[mBEEF] Y3Ga2SiGe (Cm): density of states within about 0.2 eV of the Fermi level = 0.492 states/eV per atom
[r²SCAN] wurtzite zinc sulphide, from an initial WZ structure: volume = 19.6 Å³ per atom [experiment: volume = 19.81 Å³/atom (diffraction)]
[PET-OMat-S (machine-learned potential)] K4NiP2 (R-3m) (remark: not the ground state; without LO-TO splitting): top optical phonon = 431 cm⁻¹
[GGA-PBEsol] PdAu2Sn4 (R-3m), at the lattice parameters of PdAu2In4: density of states within about 0.2 eV of the Fermi level = 0.402 states/eV per atom